First-principles data

| formula | symmetry | case | theory | result | observed |
|---|---|---|---|---|---|
| wolframite-type ZnWO4 | - | - | PBEsol | lattice constant a 4.671 Å; unit-cell parameter b 5.717 Å; c lattice constant 4.927 Å | a = 4.689 Å (single crystal, 293 K, single-crystal X-ray diffraction, on the paper's own axes) |
| Mg2SnGeN4 | Pc | substitutional C on the N site (site 4 of 4), with 12.5% carbon | PBE | lattice constant a 5.446 Å; unit-cell parameter b 6.877 Å; c lattice constant 5.744 Å; average distance from the dopant site to its 4 nearest neighbors 2.158 Å; volumetric strain based on volume per atom 2.050 % | - |
| hexagonal HfB2 | - | - | r²SCAN | lattice constant a 3.134 Å; c lattice constant 3.476 Å; density ρ 11.24 g cm⁻³; average nearest-neighbor distance 2.043 Å; minimum atomic pair distance r_min 1.810 Å | a = 3.142, c = 3.477 Å (powder, 300 K, X-ray diffraction), density 11.19 g/cm³ (hexagonal, theoretical density) |
| Fe3PtPdNi | Amm2 | - | PBEsol | lattice constant a 3.685 Å; unit-cell parameter b 3.695 Å; c lattice constant 11.01 Å | - |
| baddeleyite (ZrO2) | - | - | r²SCAN | lattice constant a 5.156 Å; unit-cell parameter b 5.229 Å; c lattice constant 5.332 Å; density ρ 5.770 g cm⁻³; average nearest-neighbor distance 2.089 Å; β (conventional cell) 99.38 degrees | a = 5.147, b = 5.204, c = 5.313 Å (X-ray powder diffraction, on the paper's own axes), density 5.83 g/cm³ (monoclinic, theoretical density) |
| CuZr2 | C2/m | - | PBEsol | lattice constant a 10.47 Å; unit-cell parameter b 3.205 Å; c lattice constant 8.092 Å; density ρ 7.243 g cm⁻³; average nearest-neighbor distance 2.638 Å; β (conventional cell) 123.8 degrees | - |
| GeSb2Se4 | - | substitutional Sn on the Sb site (site 2 of 2) in a sheet, on 1 of 8 sublattice sites | rev-vdW-DF2 | lattice constant a 3.981 Å; out-of-plane distance between the outermost atoms 10.56 Å; average distance from the dopant site to its 6 nearest neighbors 2.943 Å; relative change in area per atom -0.359 % | - |
| ScInGa2O6 (scandium indium gallium oxide) | P-3m1 | - | PBEsol | lattice constant a 3.308 Å; c lattice constant 11.86 Å; density ρ 5.839 g cm⁻³; average nearest-neighbor distance 1.978 Å; minimum atomic pair distance r_min 1.910 Å | - |